crystal	symmetry	case	functional	remark	result	measured
LuGaO₃ (lutetium gallium oxide)	I4/mcm, No. 140	-	SevenNet-0 (machine-learned potential)	-	formation energy -2.61 eV per atom	-
Sc₂GaN₃ (scandium gallium nitride)	Immm, No. 71	external pressure of 10 GPa	DFT (PBE)	-	volume 10.5 Å³ per atom	-
Pt-Ni compound PtNi₃	Cmmm, No. 65	sheared by +4.5% between the [010] and [100] axes	DFT (PBEsol)	-	calculated band gap 0.00 eV	-
Al₅C₃N	P6₃mc, No. 186	-	DFT (PBE)	-	calculated band gap 0.75 eV	Al5C3N (alloy, P63/mmc): band gap = 2.2 eV
Zr₂HfN₃ (zirconium hafnium nitride)	P3̄m1, No. 164	using the Zr₂TiN₃ cell parameters	rev-vdW-DF2	-	density of states within about 0.2 eV of the Fermi level 0.284 states/eV per atom	-
ordered Si₀.₅Sn₀.₅	I4̄m2, No. 119	-	PET-OMat-S (machine-learned potential)	-	volume 22.0 Å³ per atom	-
SrRuO₃ (SRO)	Imma, No. 74	-	DFT (PBEsol)	-	volume 11.9 Å³ per atom	SrRuO3 (Pnma): volume = 12.08 Å³/atom (diffraction)
ScNbSe₄ (scandium niobium selenide)	P6̄m2, No. 187	-	PBE+D3(BJ)	-	lowest optical phonon at the zone centre (negative if imaginary) 17.04 cm⁻¹	-
Al₂BiSe₄ (aluminum bismuth selenide)	P4/nnc, No. 126	using the Ga₂BiSe₄ cell parameters	r2SCAN meta-GGA	-	mean distance to the nearest neighbour 2.487 Å; mean distance from the Al site to its 4 nearest neighbours 2.408 Å	-
rutile tin dioxide	-	+1.6% [001] uniaxial strain	rigid-ion Morse (force field)	-	volume 12.1 Å³ per atom	unstrained SnO2 (P42/mnm): volume = 11.92 Å³/atom (diffraction)
B-tantalum pentoxide	C2/c, No. 15	-	r2SCAN meta-GGA	-	hole mass (harmonic mean over directions) 3.905 m_e	-
CdHgZn₂S₄ (cadmium mercury zinc sulfide)	Cm, No. 8	-3% biaxial (100) strain at constant perpendicular cell length	HSE06@PBE	-	calculated band gap 1.96 eV	-
pyrochlore Sn₂Ta₂O₇	-	-	DFT (PBE)	-	lattice constant a 10.72 Å; density 7.659 g/cm³; mean distance to the nearest neighbour 2.094 Å	a = 10.57 Å (sukulaite), density = 8.33 g/cm³ (sukulaite, synthetic)
Au-Sn compound Au₅Sn	R32, No. 155	-1% [112̄0] uniaxial strain	DFT (PBE)	-	mean transverse strain 0.434 %	-
Fe-Ru-Ni compound FeRuNi₂	Fm3̄m, No. 225	-	DFT (PBE)	not the ground state; doubtful	calculated band gap 0.00 eV	-
Nd2CuO4-type La₂PdO₄	-	external pressure of 2 GPa	r2SCAN+rVV10	doubtful	density of states within about 0.2 eV of the Fermi level 0.262 states/eV per atom	-
rhombohedral B₁₃N₂	-	external pressure of 4 GPa	DFT-LDA	-	calculated band gap 0.00 eV	-
Co3Ag2Cu	P3m1	-0.8% biaxial strain in the (0001) plane	DFT (PBE)	-	net magnetic moment 0.81 μB per atom	-
Na-Mn-Bi compound NaMnBi	P4/nmm, No. 129	-	DFT (PBE)	-	hole mass (harmonic mean over directions) 0.265 m_e; largest spin moment on one atom 3.715 μB	ordered moment = 4.5 μB (for Mn, give or take 0.1, at 16 K, by neutron diffraction)
Mg₂CdZnO₄ (magnesium cadmium zinc oxide)	P4mm, No. 99	-	DFT (PBE)	-	bulk modulus 126 GPa	-
TaVSe2	R-3m	-	DFT (PBEsol)	doubtful	calculated band gap 0.00 eV	-
ordered LaCl₁.₅I₁.₅	Amm2, No. 38	-1.5% [100] uniaxial strain	PBE+D3(BJ)	-	lowest optical phonon at the zone centre (negative if imaginary) 55.65 cm⁻¹; mean electronic relative permittivity 5.128	-
Pt₂Ni₂SiGe₃	Pm, No. 6	(001) in-plane biaxial strain of -3%	DFT (PBEsol)	-	lattice constant a 5.283 Å; lattice constant b 3.445 Å; lattice constant c 6.160 Å; density 11.16 g/cm³; mean distance to the nearest neighbour 2.351 Å; shortest distance from Ge to its first shell of neighbours 2.295 Å	-
VWO₅ (vanadium tungsten oxide)	Pmn2₁, No. 31	(001) in-plane biaxial strain of +1.2%	r2SCAN meta-GGA	-	lattice constant a 3.844 Å; lattice constant b 3.961 Å; lattice constant c 12.04 Å; density 5.700 g/cm³; mean distance to the nearest neighbour 1.788 Å; shortest distance from W to its first shell of neighbours 1.754 Å	-
GaBAl₄N₆	Cm, No. 8	-	PET-MAD-S 1.6 (machine-learned potential)	-	formation energy -1.26 eV per atom	-
MgGa₂GeN₄	Pmm2, No. 25	-	HSE06@PBE	-	calculated band gap 2.33 eV	-
ordered MoS₀.₂₅Se₁.₇₅	Pm, No. 6	(001) in-plane biaxial strain of -1.5%	DFT-LDA	-	calculated band gap 0.84 eV	-
PtSe₂ (platinum diselenide)	-	sheet	DFT (PBE)	doubtful: the result may have an error that comes from the set-up or the analysis	mean in-plane Young's modulus of the sheet 53.59 N/m	-
Ga₃Al₃As₅Sb	P3m1, No. 156	(0001) in-plane biaxial strain of -2%	r2SCAN meta-GGA	-	volume 23.1 Å³ per atom	-
Mn-Fe-Pt-Ni compound MnFe₂Pt₄Ni₅	Pmm2, No. 25	-	PET-OMat-S (machine-learned potential)	-	lowest optical phonon at the zone centre (negative if imaginary) 75.80 cm⁻¹	-
ordered Ga₀.₁₂₅Al₀.₈₇₅As	C2/m, No. 12	-2.25% [100] uniaxial strain	DFT (PBEsol)	-	longest distance from Al to its first shell of neighbours 2.928 Å; mean transverse strain 0.607 %	-
CaHBr	P63/mmc	on the lattice of CaHI	PBE0@PBE	-	calculated smallest direct gap 5.614 eV	-